Calculated properties

PET-OMat-S (machine-learned potential) gives Cu2GeP2Cl2 (Fmm2) a volume per atom of 21 Å³ per atom. PET-OMat-S (machine-learned potential) gives Y6GaAlC2 (P4/mmm) a bulk elastic modulus of 77 GPa. DFT-PBE gives La2NiSnO6 (P21/c) (under biaxial strain of +1.5% in the (001) plane, other dimensions fixed) a largest local spin magnetic moment μ_spin of 1.553 μ_B, an elastic strain energy of 5.659 meV per atom and an avg. in-plane stress (+ = tension) of 4.407 GPa. DFT (LDA) predicts that MnFe2Co3 (Cmmm) has a magnetic moment of 2.2 μB per atom. DFT-r2SCAN predicts that TiSiO4 (P2) (-3.6% uniaxial strain parallel to [010]) has an a-axis length of 5.270 Å, a length of lattice vector b of 9.115 Å, a cell parameter along the c axis of 5.892 Å, a crystal density of 2.464 g/cm3, an avg. NN distance r_NN of 1.683 Å and a shortest O nearest-neighbour distance of 1.613 Å. MACE-MPA-0 (machine-learned potential) gives WTeO6 (Pmma) a volume per atom of 14 Å³ per atom. PBE+SOC gives CsCl-type CsAu a calculated smallest direct gap of 1.548 eV. PBE+D3(BJ) gives 1T-HfS2 a crystal density of 6.241 g/cm3, an avg. NN distance r_NN of 2.536 Å, an a-axis length of 3.598 Å, a cell parameter along the c axis of 5.758 Å and a mean Hf-site bond distance (CN = 6) of 2.536 Å. Experiment gives it a density of 6.03 g/cm³ and a = 3.625, c = 5.846 Å (CdI2 type). PET-OMat-S (machine-learned potential) predicts that sulvanite-type Cu3TaSe4 (P-43m) (+1.6% uniaxial strain along [111]) has a volume per atom of 23 Å³ per atom. MACE-MPA-0 (machine-learned potential) predicts that In2PSb (P-4m2) has a formation enthalpy of -0.1 eV/atom. SevenNet-0 (machine-learned potential) predicts that Ta2VRu3Si3 (Amm2) (remark: without LO-TO splitting) has a top zone-centre optical mode of 435 cm^-1. DFT-PBE predicts that AgInAu2Sn (P3m1) (at 6 GPa) has a volume per atom of 21 Å³ per atom. DFT-r2SCAN gives ordered AlP0.375As0.625 (Amm2) (in the unit cell of Ga8P3As5) an electron effective mass m* of 0.31 mₑ. DFT-PBE predicts that CuPt-type In0.5Ga0.5As ((0001) biaxial strain, ε = -1%) has an elastic strain energy of 1.942 meV per atom and an avg. in-plane stress (+ = tension) of -1.189 GPa. PET-OMat-S (machine-learned potential) predicts that ordered CsHf0.5Zr0.5Br3 (P-3m1) has an elastic constant C44 of 8.07 GPa, a Voigt-Reuss-Hill Poisson ratio ν_VRH of 0.267, an isotropic aggregate V_P of 2.292 km s⁻¹, a polycrystalline transverse sound velocity of 1.292 km s⁻¹ and a Θ_D (elastic) of 130.9 K. DFT-r2SCAN predicts that Cu3Au-type Ni3Mn has a magnetic moment of 1.4 μB per atom. As measured, it has a saturation moment per atom of 1.1 μB (Cu3Au type, 0 K, ordered). DFT (LDA) predicts that Cd4SSeTe2 (Pm) has a volume per atom of 30 Å³ per atom. DFT-PBE predicts that pyrite-type SnO2 (Pa-3) ((111) biaxial strain, ε = -2%) has a volume per atom of 11 Å³ per atom. When unstrained SnO2 (P42/mnm) is measured, the volume is 11.97 Å³/atom (diffraction). DFT (LDA) predicts that BaPbZr2O6 (Pmm2) ((001) biaxial strain, ε = +1.5%) (remark: doubtful) has an orientationally averaged effective hole mass (harmonic average) of 1.621 mₑ. DFT-PBE predicts that Al3PAs2 (I-4m2) has a frequency of the lowest Γ-point optical mode (negative values denote imaginary frequencies) of 92.68 cm^-1, a ⟨ε_∞⟩ of 9.037 and an orientationally averaged refractive index in the long-wavelength limit of 3.006. DFT-r2SCAN gives Sn6PbSi3 (Cm) a calculated band gap of 0.0 eV. PBEsol+D3(BJ) gives Cs4Au6S5 (P31m) ((0001) biaxial strain, ε = +3%) (remark: doubtful: it relaxed to a cell whose proportions differ from the given one's by over 8%) a calculated band gap of 2.1 eV. r²SCAN+D3(BJ)-ATM gives ordered KTa0.5Nb0.5O3 (Fm-3m) (remark: without LO-TO splitting) a top zone-centre optical mode of 919 cm^-1. GLLB-SC gives SnSi5C6 (P3m1) ((0001) biaxial strain, ε = +1.2%) an orientationally averaged effective hole mass (harmonic average) of 0.675 mₑ. DFT-PBE gives zinc-blende Si0.5Ge0.5 (F-43m) a volume per atom of 22 Å³ per atom. B3LYP gives CdCl2-type CoCl2 (R-3m) (+1.6% uniaxial strain along [11-20]) a magnetic moment of 1.0 μB per atom. DFT (LDA) gives NbWSi4 (C2/m) a volume per atom of 14 Å³ per atom. DFT-PBEsol predicts that ordered Sn0.0625Ge0.0625Si0.875 (P-42m) (-3% uniaxial strain parallel to [100]) has a volume per atom of 21 Å³ per atom. DFT-PBE predicts that Ge7Si3 (R3m) has a calculated smallest direct gap of 0.391 eV. PET-OMat-S (machine-learned potential) predicts that rock-salt SiC (Fm-3m) (+2% biaxial strain in the (001) plane) has an elastic strain energy of 9.266 meV per atom and an avg. in-plane stress (+ = tension) of 8.072 GPa. SCAN gives FeCoB2 (I-4m2) an electronic DOS in a window of about ±0.2 eV centered on the Fermi energy of 0.304 states/eV per atom, an electron spin polarization in an energy window around E_F of -42.60 % and a largest local spin magnetic moment μ_spin of 1.906 μ_B. PBE0@PBE gives LaAgSTe (P21/c) ((010) biaxial strain, ε = +0.8%) a calculated band gap of 2.2 eV.